CdGePSb (space group Cc), P1 order with 67% unlike pairs
functional: DFT-r2SCAN
density: 5.261 g/cm³
mean distance to the nearest neighbour: 2.479 Å

CSi₆V₁₀ (space group P-31m), on the lattice of Mo10Si6C
functional: DFT-PBEsol
density of states within about 0.4 eV of the Fermi level: 0.829 states/eV per atom

AlMn₃V₂ (space group P4/mmm)
functional: r2SCAN-L
remark: doubtful: it includes the strain energy of another functional's geometry
energy of formation: -0.3 eV/atom

InPt₂Zr (space group P4₂/mmc)
functional: r2SCAN+SOC
energy of formation: -0.8 eV/atom

C10H4Cl2N2S (space group P-1), at 3 GPa
functional: DFT (LDA)
calculated smallest direct gap: 1.302 eV

Al₇Fe₂NiRu₄ (space group C2/m)
functional: DFT-r2SCAN
calculated band gap: 0.0 eV

H₂SSe₃V₂ (space group R3m)
functional: HSE06+D3
energy relative to the Pm order: -1.376 meV/atom

Hg₂PoTe (space group P4/mmm), +3% uniaxial strain along [110], other dimensions held
functional: MS-B86bl
remark: doubtful
energy relative to the unstrained cell: 6.794 meV/atom

ordered Mg₀.₂₅Zn₀.₇₅Po (space group P-43m)
functional: DFT-HSE06
calculated band gap: 0.7 eV

C4H5N3Se (space group P-1), on the lattice of C4H5N3S
functional: HSE06+D3(BJ)
mean electron mass: 1.74 m_e

Fe3Ge (space group Fm-3m), +1% biaxial strain in the (110) plane
functional: DFT-PBEsol
volume: 11 Å³/atom
measured: unstrained Fe3Ge (P63/mmc): volume = 12.21 Å³/atom (diffraction)

AgAu₂Ba₄CuO₈ (space group I4/mmm)
functional: OFR2
calculated band gap: 0.0 eV

LiNi5 (space group P-62m)
functional: DFT-PBEsol
net moment: 0.4 μB/atom

ordered GaAs₀.₁₂₅P₀.₃₇₅Sb₀.₅ (space group C2), on the lattice of Al8AsP3Sb4
functional: DFT-HSE06
calculated band gap: 1.3 eV

Cu9Hg2Ge (space group P4/mmm)
functional: MACE-MPA-0 (machine-learned potential)
volume: 14 Å³/atom

CuMgScZn (space group P-43m)
functional: DFT-r2SCAN
remark: doubtful
energy relative to the F-43m order: 53.33 meV/atom

Ag₃SnSr₄ (space group Pmm2), +3% biaxial strain in the (001) plane, other dimensions held
functional: DFT-r2SCAN
mean distance to the nearest neighbour: 3.162 Å
shortest distance from Sn to its first shell of neighbours: 2.983 Å
longest distance from Sn to its first shell of neighbours: 2.983 Å

Ni12In2AlGa (space group I4/mmm), -0.8% biaxial strain in the (001) plane
functional: DFT-PBEsol
lattice constant a: 5.080 Å
lattice constant c: 14.46 Å
density: 9.175 g/cm³
mean distance to the nearest neighbour: 2.490 Å
shortest distance from Ga to its first shell of neighbours: 2.474 Å
longest distance from Ga to its first shell of neighbours: 2.540 Å

ScGaNb2O8 (space group P-1), +3% biaxial strain in the (010) plane
functional: DFT-PBEsol
remark: doubtful
mean electron mass: 3.04 m_e

As₇Ga₆Sc (space group R3m)
functional: DFT-r2SCAN
hole mass (harmonic mean over directions): 0.220 m_e

AgAs₂Sc₃Te₂ (space group P-4m2)
functional: DFT-PBEsol
volume: 27 Å³/atom

magnesium acetylide (MgC₂) (space group P4₂/mnm), +3% biaxial strain in the (100) plane, other dimensions held
functional: DFT-r2SCAN
remark: doubtful
hole mass (harmonic mean over directions): 1.439 m_e

Co₇Mo₃TaW₂ (space group R3m)
functional: DFT-r2SCAN
net moment: 0.8 μB/atom

NdOSi (space group C2/m)
functional: HISS
remark: not the ground state; doubtful: the result may owe much to the strain of another method's geometry
calculated band gap: 0.9 eV